DFT results

alpha-titanium trichloride by r2SCAN+rVV10 → volume 22.4 Å3/atom [lab value: volume = 24.04 Å³/atom (diffraction)]
monoclinic C<sub>18</sub>H<sub>8</sub>N<sub>4</sub>Se<sub>2</sub> (C2/m, No. 12) by r2SCAN+D3(BJ) → volume 10.5 Å3/atom
Ta5Co (P4/mmm) by MACE-MPA-0 (machine-learned potential) → volume 16.9 Å3/atom
orthorhombic MgLa<sub>2</sub>Co<sub>2</sub> (Cmmm, No. 65), spin-unpolarized by PBEsol → volume 22.4 Å3/atom
orthorhombic Ti<sub>2</sub>CrCN<sub>2</sub> (Fmm2, No. 42) by PET-OMat-S (machine-learned potential) → volume 9.6 Å3/atom
monoclinic Cd<sub>2</sub>Zn<sub>4</sub>STe<sub>2</sub>Se<sub>3</sub> (Cm, No. 8) by PET-MAD-S 1.6 (machine-learned potential) → volume 26.0 Å3/atom
Ni2Ag3 (I4/mmm) by SevenNet-l3i5 (machine-learned potential) → volume 15.2 Å3/atom
Ba2LuBiO6 (P4/mmm), P4/mmm order with 67% unlike pairs by r²SCAN → volume 15.7 Å3/atom
tetragonal Hf<sub>2</sub>CoIn (P4/mmm, No. 123), spin-unpolarized by PBEsol → volume 18.0 Å3/atom
body-centered cubic silver, at 2.5 GPa by HSE06 → volume 17.5 Å3/atom [lab value: Ag (Fm-3m) at ambient pressure: volume = 16.87 Å³/atom (diffraction)]
ZrGeTe4 (Cmc21), at 1.5 GPa by rev-vdW-DF2 → volume 28.2 Å3/atom [lab value: ZrGeTe4 (Cmc21) at ambient pressure: volume = 29.04 Å³/atom (150 K, diffraction)]
Ag2CdSiS3Te (Cm), +0.8% biaxial strain in the (001) plane by HSE06 → volume 24.6 Å3/atom